* Ag₂BiGaSe₄ (C2/m, No. 12), constrained to the Ag₂BiInSe₄ lattice: DFT-r2SCAN ⟨dNN⟩ 2.784 Å, avg. NN distance at the Ga site (6 neighbors) 2.746 Å
* RuCo₆Ag₃ (P3m1, No. 156): TM average DOS within approximately ±0.2 eV of the Fermi level 0.723 states/eV per atom, spin polarization near the Fermi level -34.24 %, max. atomic spin moment ms 1.785 Bohr magnetons
* Hf2SnS4Se2 (P3m1), +1.5% biaxial strain in the (0001) plane: DFT (LDA) E_strain 4.712 meV/atom, average in-plane stress (tensile positive) 2.304 GPa, median optical transition energy 3.941 eV
* Ta2Co3NiSi4 (P-4m2): DFT-PBEsol magnetization M 0.1 Bohr magnetons per atom
* Se₂S (P1, No. 1), (001) biaxial strain, ε = -3.6%: HSE06+D3 computed smallest direct gap 2.342 eV, harmonic mean of the directional hole effective masses 1.109 m₀, E_strain 3.416 meV/atom, average in-plane stress (tensile positive) -0.432 GPa
* Ti₃NbCo₄ (R3̄m, No. 166): BEEF-vdW magnetization M 0.1 Bohr magnetons per atom
* AgAl₅ (P3̄m1, No. 164): DFT-HSE06 (remark: doubtful: it includes the strain energy of another functional's geometry) ΔEf 0.0 eV/atom
* CaCu5-type YCo₅: DFT-PBEsol mean atomic volume 13 Å3/atom; vs measured: volume = 14.02 Å³/atom (diffraction)
* Fe4PtPdNi2 (Cmmm), at 10 GPa: DFT-PBEsol average DOS within approximately ±0.2 eV of the Fermi level 0.599 states/eV per atom, spin polarization near the Fermi level -36.95 %, max. atomic spin moment ms 2.638 Bohr magnetons, MAE per atom (> 0 for easy axis) -0.069 meV/atom, MAE per unit volume (positive for easy-axis anisotropy) -0.958 MJ/m³, orbital moment of the most magnetic element 0.048 Bohr magnetons
* C₃H₅AuIN (P2₁/m, No. 11): rVV10 mean atomic volume 14 Å3/atom
* Hf₂RePt (P4/mmm, No. 123): DFT-HSE06 bulk modulus K 207 GPa
* BaCaSnBiO₆ (F4̄3m, No. 216), pressure: 9 GPa: DFT (LDA) computed electronic band gap 0.0 eV
* wolframite indium tantalate (P2/c, No. 13), (010) biaxial strain, ε = +1%: DFT-HSE06 computed smallest direct gap 5.328 eV, median optical transition energy 9.562 eV
* monoclinic CaGe₂O₅, pressure: 12 GPa: DFT-PBEsol computed smallest direct gap 3.405 eV
* RbTl₂TaSe₄ (I4̄2m, No. 121): DFT-PBEsol C13 7.75 GPa, C33 31.27 GPa, C44 2.57 GPa, ν (Hill average) 0.372, polycrystalline P-wave velocity 2.057 km s⁻¹, transverse acoustic velocity vT in polycrystalline form 0.930 km s⁻¹
* NbFe₃ (Pm3̄m, No. 221), constrained to the VFe₃ lattice: DFT-r2SCAN (remark: doubtful) C11 126.4 GPa, C12 315.0 GPa, C44 -75.04 GPa